Computed values

compound, symmetry, system, expt., method, remark, result
CsRbLi2I4, Imm2, +1% biaxial strain in the (100) plane, -, DFT (r2SCAN), -, maximum first-shell bond length around cesium 4.832 Å; strain perpendicular to the (100) plane -0.728 %
tetragonal Ta2ZrC2Si, "I4mm, tetragonal", -, -, r2SCAN+SOC, -, density of states within about 0.2 eV of the Fermi energy 0.313 states/eV per atom
monoclinic CuSn2GaO4, "C2/m, monoclinic", -, -, DFT (r2SCAN), without LO-TO splitting, highest-frequency Γ mode without LO–TO splitting 656 1/cm
trigonal AlInWO6, "P312, trigonal", "(10-10) biaxial strain, ε = -1%", -, PBE0, -, calculated smallest direct gap 4.744 eV
monoclinic HgZnCdSe3, "Cc, monoclinic", -2% strain applied along the [010] axis, -, r2SCAN+D3(BJ)-ATM, -, calculated bandgap energy 0.62 eV
tetragonal ZrNbSb, "I4/mmm, tetragonal", "+2% (100) biaxial strain, out-of-plane dimension fixed", -, PET-MAD-S 1.6 (machine-learned potential), -, lowest Γ-point phonon frequency excluding acoustic modes (imaginary reported as negative) 75.62 1/cm
tetragonal EuY2O4I, "P4/mmm, tetragonal", -, -, LDA+U+SOC, -, orientationally averaged effective hole mass (harmonic average) 1.250 m_e; largest atomic spin magnetic moment 5.894 μB; magnitude of the largest atomic orbital magnetic moment 1.592 μB
rhombohedral Ga4P3As, "R-3m, rhombohedral", using the In4P3As cell parameters, -, MACE-MPA-0 (machine-learned potential), without LO-TO splitting, highest-frequency Γ mode without LO–TO splitting 193 1/cm
orthorhombic VRu2, "Immm, orthorhombic", "(100) biaxial strain, ε = +0.8%", -, OFR2, -, density of states within about 0.2 eV of the Fermi energy 1.348 states/eV per atom; average band velocity magnitude at EF 3.264 10⁵ m/s; strain energy per atom 2.129 meV per atom; average in-plane stress (tensile positive) 3.748 GPa
rhombohedral CsLaSeTe, "R3m, rhombohedral", -, -, PET-OMat-S (machine-learned potential), -, C44 15.29 GPa; νH 0.265; longitudinal sound velocity vl (polycrystalline) 3.078 km s⁻¹; transverse acoustic velocity vT in polycrystalline form 1.741 km s⁻¹; Debye characteristic temperature from elastic data 168.1 K
monoclinic MgCdO2, "C2/c, monoclinic", -, -, hybrid DFT (HSE06), -, calculated smallest direct gap 2.594 eV
tetragonal Ti3Pt2Ga, "P4/mmm, tetragonal", -, -, DFT (PBEsol), -, ρ(300 K) 26.7 uOhm cm
orthorhombic Cs2TaNbO6, "Imm2, orthorhombic", -, -, DFT (PBEsol), doubtful: it relaxed to a cell whose proportions differ from the given one's by over 8%, static dielectric constant κ 8.4
cubic TiAuAl, "F-43m, cubic", -, -, hybrid DFT (HSE06), -, calculated smallest direct gap 1.274 eV
triclinic HgGaAlTe3Se, "P1, triclinic", -, -, hybrid DFT (HSE06), -, calculated bandgap energy 1.84 eV
HfTaAlC, P-6m2, -, -, DFT (PBEsol), -, C33 290.0 GPa; C44 133.9 GPa; νH 0.222; longitudinal sound velocity vl (polycrystalline) 5.531 km s⁻¹; transverse acoustic velocity vT in polycrystalline form 3.307 km s⁻¹; Debye characteristic temperature from elastic data 441.4 K
CuBS2, I-42d, +1.5% biaxial strain in the (100) plane, -, DFT (r2SCAN), -, volume per atom 14.3 Å³/atom
monoclinic gallium niobate (GaNbO4), "C2/m, monoclinic", -, GaNbO4 (C2): volume = 12.59 Å³/atom (diffraction), DFT (r2SCAN), -, volume per atom 12.4 Å³/atom
AlB2-type scandium diboride, -, -, volume = 10.08 Å³/atom (diffraction), PET-OMAD-S (machine-learned potential), -, volume per atom 9.8 Å³/atom
tetragonal Ga4N2PAs, "I-42m, tetragonal", -, -, SG4, -, volume per atom 15.8 Å³/atom
LuSeF, P4/nmm, -, -, SOGGA, doubtful: it includes the strain energy of another functional's geometry, heat of formation -2.74 eV per atom
hexagonal ScHAt2, "P63/mmc, hexagonal", -, -, rVV10, -, electron effective mass m* 0.87 m_e
cubic YAlF6, "Fm-3m, cubic", -, -, BLYP, -, volume per atom 16.4 Å³/atom
hexagonal BaAgP, "P-6m2, hexagonal", -, -, DFT-LDA, -, calculated bandgap energy 0.00 eV